Simulation summary

1. Ni$_{6}$Sc$_{4}$TiV (space group C2/m), pressurized to 10 GPa: DFT (r2SCAN) (remark: without LO-TO splitting) highest optical phonon frequency at Γ 310 cm-1
2. AgLaPt$_{4}$ (space group F$\bar{4}$3m): DFT (PBEsol) cell volume per atom 18.1 Å^3/atom
3. GePbSi$_{2}$Sn$_{4}$ (space group Cm): BEEF-vdW calculated energy band gap 0.00 eV
4. AsHfPTa (space group P6$_{3}$mc): DFT (PBEsol) C33 262.1 GPa, C44 146.0 GPa, isotropic Poisson ratio (VRH) 0.273, longitudinal acoustic velocity (polycrystalline average) 5.045 km s⁻¹, v$_{t}$ (polycrystal) 2.819 km s⁻¹, Debye temperature from elastic constants 360.6 K
5. GaMg$_{2}$ (space group P4/nmm), using the Mg$_{2}$Si cell parameters: DFT (PBEsol) phonon-limited basal-plane resistivity at room temperature 9.471 micro-ohm cm, ρ$_{ph}$(300 K) along c 16.78 micro-ohm cm, dimensionless electron–phonon coupling λ$_{el}$-ph 0.424, electronic mean free path at room temperature 10.92 nm
6. CaAl$_{2}$O$_{4}$ (monocalcium aluminate) (space group P2$_{1}$/m), uniaxially strained by -2.4% along [100]: DFT (PBEsol) cell volume per atom 10.2 Å^3/atom [measured: unstrained CaAl2O4 (P21/c): volume 12.73 Å³/atom (diffraction)]
7. Ca$_{2}$GaPd$_{3}$ (space group R$\bar{3}$m): DFT (r2SCAN) ρ 6.930 g/cm³, mean nearest-neighbor separation 2.745 angstrom, cell parameter a 5.625 angstrom, lattice constant c 12.31 angstrom, average Ga-site bond length (6 nearest neighbors) 2.616 angstrom [measured: a = 5.633 Å (single crystal, single-crystal X-ray diffraction)]
8. CdS$_{4}$Te$_{2}$Zn$_{5}$ (space group Cm): hybrid DFT (HSE06) (remark: without LO-TO splitting) highest optical phonon frequency at Γ 313 cm-1
9. BaBi2O4 (space group C2/m), +2.4% biaxial strain in the (100) plane, other dimensions held: rVV10 softest optical mode frequency at q = 0 (negative if unstable) 38.06 cm-1
10. Al$_{2}$As$_{2}$GaSb (space group I$\bar{4}$m2): PET-OMat-S (machine-learned potential) C44 42.60 GPa, isotropic Poisson ratio (VRH) 0.254, Vickers hardness (empirical model) 5.076 GPa, longitudinal acoustic velocity (polycrystalline average) 4.898 km s⁻¹, v$_{t}$ (polycrystal) 2.815 km s⁻¹, Debye temperature from elastic constants 315.0 K
11. La2OTe2 (space group Ibam): AM05 cell volume per atom 27.4 Å^3/atom
12. AlCdCuSe$_{3}$ (space group Cm): DFT (r2SCAN) heat of formation -0.74 eV per atom